1. AuHg3SO (Pmm2, No. 25): rSCAN (remark: doubtful) mean density of states in a window of roughly ±0.4 eV centred on EF 0.355 states/eV per atom
2. Heusler LuAu2In, Ga_{In}, 1 of 8 replaced: DFT (PBE) mean density of states in a window of roughly ±0.4 eV centred on EF 0.375 states/eV per atom
3. HfTaTe4 (P2/m, No. 10), I_{Te} (next to 1 Hf and 2 Ta), 6.25% I substitution: rev-vdW-DF2 (remark: doubtful: the cells may differ in a second way, such as a distortion that only some of them made, so their differences needn't come from the stated change) mean density of states in a window of roughly ±0.4 eV centred on EF 0.528 states/eV per atom
4. WNbSi4 (C2/m, No. 12), Re_{Nb}, 1 of 6 replaced: DFT-LDA mean density of states in a window of roughly ±0.4 eV centred on EF 0.246 states/eV per atom
5. ThCr2Si2-type LaCo2P2, neutral v_{La}, supercell of 25 atoms: r2SCAN meta-GGA mean density of states in a window of roughly ±0.4 eV centred on EF 0.620 states/eV per atom, spin polarization near the Fermi level 25.23 %, total spin moment per cell 5.252 μB, largest on-site spin moment 0.527 μB
6. Hf5Co4Ni (P4/mmm, No. 123): DFT (PBEsol) mean density of states in a window of roughly ±0.4 eV centred on EF 0.930 states/eV per atom, spin polarization near the Fermi level -3.19 %
7. ZrNbN2 (P3m1), neutral Zr-on-Nb antisite, 36-atom cell: DFT (PBEsol) mean density of states in a window of roughly ±0.4 eV centred on EF 0.366 states/eV per atom
8. Ba2TiTaO6 (Cmmm, No. 65): DFT (PBEsol) mean density of states in a window of roughly ±0.4 eV centred on EF 0.218 states/eV per atom
9. hexagonal close-packed Li: SCAN mean density of states in a window of roughly ±0.4 eV centred on EF 0.425 states/eV per atom
10. CsOs2O6 (I41/amd, No. 141), Ba_{Cs}, 1 of 4 replaced: r2SCAN meta-GGA mean density of states in a window of roughly ±0.4 eV centred on EF 0.549 states/eV per atom
11. TaNbP2 (Pmm2), Hf substituting for Ta (site 3 of 4), 25% Hf: r2SCAN meta-GGA mean density of states in a window of roughly ±0.4 eV centred on EF 0.307 states/eV per atom
12. MnNi2In (Fm-3m): DFT (PBE) mean density of states in a window of roughly ±0.4 eV centred on EF 0.694 states/eV per atom, spin polarization near the Fermi level -29.33 %, largest on-site spin moment 3.582 μB; vs expt.: ordered moment 3.7 μB (for Mn, 15 K, XMCD)
13. PtNiSi2 (P4mm): SCAN mean density of states in a window of roughly ±0.4 eV centred on EF 0.268 states/eV per atom
14. MoAl2 (Cmmm, No. 65), Ga_{Al} (site 2 of 3), 1 of 36 replaced: r2SCAN meta-GGA mean density of states in a window of roughly ±0.4 eV centred on EF 0.609 states/eV per atom
15. ScZrGa2Ge2 (Amm2, No. 38): DFT (PBEsol) mean density of states in a window of roughly ±0.4 eV centred on EF 0.418 states/eV per atom
16. HfTi2N3 (Immm): rev-vdW-DF2 mean density of states in a window of roughly ±0.4 eV centred on EF 0.405 states/eV per atom
17. Mg2AlB6 (P6/mmm): r2SCAN meta-GGA mean density of states in a window of roughly ±0.4 eV centred on EF 0.143 states/eV per atom
18. VReS4 (P-6m2, No. 187), Sb_{S} (next to 3 Re), 25% Sb substitution: PBE+D3(BJ) mean density of states in a window of roughly ±0.4 eV centred on EF 0.421 states/eV per atom, spin polarization near the Fermi level -15.16 %, total spin moment per cell 0.453 μB, largest on-site spin moment 0.420 μB
19. InAu2Bi (P-6m2, No. 187): RPBE mean density of states in a window of roughly ±0.4 eV centred on EF 0.351 states/eV per atom
20. Ti8CN7 (Cmmm, No. 65), P_{N} (site 1 of 3), 14.3% P substitution: TPSS mean density of states in a window of roughly ±0.4 eV centred on EF 0.419 states/eV per atom
21. HfZr3CN3 (R3m), S substituting for N (site 2 of 3), 1 in 12: r2SCAN meta-GGA mean density of states in a window of roughly ±0.4 eV centred on EF 0.255 states/eV per atom
22. BiSb3Te6 (Cm, No. 8), neutral v_{Te} (next to 2 Bi), supercell of 30 atoms: r2SCAN+D3(BJ) (remark: doubtful: the average over energy may be far from the value at the Fermi level itself, and can even change the other way) mean density of states in a window of roughly ±0.4 eV centred on EF 0.134 states/eV per atom
23. RbTl2Bi (I4/mmm), neutral Tl vacancy, under -0.8% of biaxial strain in the (001) plane, 32-atom cell: DFT (PBEsol) mean density of states in a window of roughly ±0.4 eV centred on EF 0.285 states/eV per atom
24. Cu, Zn_{Cu}, 1 of 27 replaced: r2SCAN meta-GGA (remark: doubtful: the k-mesh, or the interpolation on it, may be too coarse) mean density of states in a window of roughly ±0.4 eV centred on EF 0.306 states/eV per atom